With MACE-MPA-0 (machine-learned potential), we obtain for VAlO3 in R32, rhombohedral (+1% (0001) biaxial strain) a strain energy of 2.334 meV per atom and an avg. in-plane stress (+ = tension) of 3.854 GPa. Calculations on GaB3N3P in Pmm2, orthorhombic with revPBE+D3(BJ) yield an effective mass of electrons of 0.64 m₀. With PET-OMat-S+D3(BJ) (machine-learned potential), we obtain for 24R-carborundum a V/N of 10.3 Å3/atom. Experimentally, it has a volume of 10.37 Å³/atom (24-layer polytype, diffraction). With PBE, we obtain for Fe2RhCo in Cmmm, orthorhombic (+0.5% (100) biaxial strain) a net magnetization of 2.14 μ_B/atom. Calculations on willemite-II trisilicon tetranitride in I-43d, cubic with PBE yield a ρ_calc of 3.408 g cm⁻³, an average nearest-neighbor distance ⟨dNN⟩ of 1.756 Å, a unit-cell parameter a of 6.490 Å and a shortest distance between silicon and a neighbouring atom of 1.756 Å. As measured, Si3N4 (phase not stated) has a density of 3.184 g/cm³. Calculations on Li2SrTa2S7 in I4/mmm, tetragonal (4 GPa) with PBE (remark: doubtful: the average over energy may be far from the value at the Fermi level itself, and can even change the other way) yield a N(E) within ~0.4 eV of EF of 0.143 states/eV per atom. With PBE, we obtain for Hf2Ti3B2C3 in Cm, monoclinic (+0.5% (010) biaxial strain) a N(E) within ~0.2 eV of EF of 0.310 states/eV per atom, a strain energy of 0.715 meV per atom and an avg. in-plane stress (+ = tension) of 2.427 GPa. With PBEsol+D3, we obtain for CsLiSO4 (lithium caesium sulphate) in P63, hexagonal a V/N of 16.1 Å3/atom. As measured, CsLiSO4 (Pnma) has a volume of 16.19 Å³/atom (diffraction). Calculations on Ni2GeSi in P21/m (-1% biaxial strain in the (001) plane) with PBEsol yield a V/N of 12.3 Å3/atom. With PBEsol, we obtain for InAlPSb in R3m, rhombohedral a lowest zone-center optical phonon frequency (negative if imaginary) of 49.80 cm^-1. With PBE, we obtain for Lu2CoAl3 in P63/mmc, hexagonal a V/N of 18.0 Å3/atom. Calculations on In2B5AlN8 in P3m1 (-1% biaxial strain in the (0001) plane) with PBE yield a unit-cell parameter a of 2.833 Å, a unit-cell edge length c of 19.72 Å, a ρ_calc of 5.122 g cm⁻³, an average nearest-neighbor distance ⟨dNN⟩ of 1.648 Å, a shortest center-to-vertex distance in the N coordination polyhedron of 1.477 Å and a first-shell N bond distance (max.) of 1.828 Å.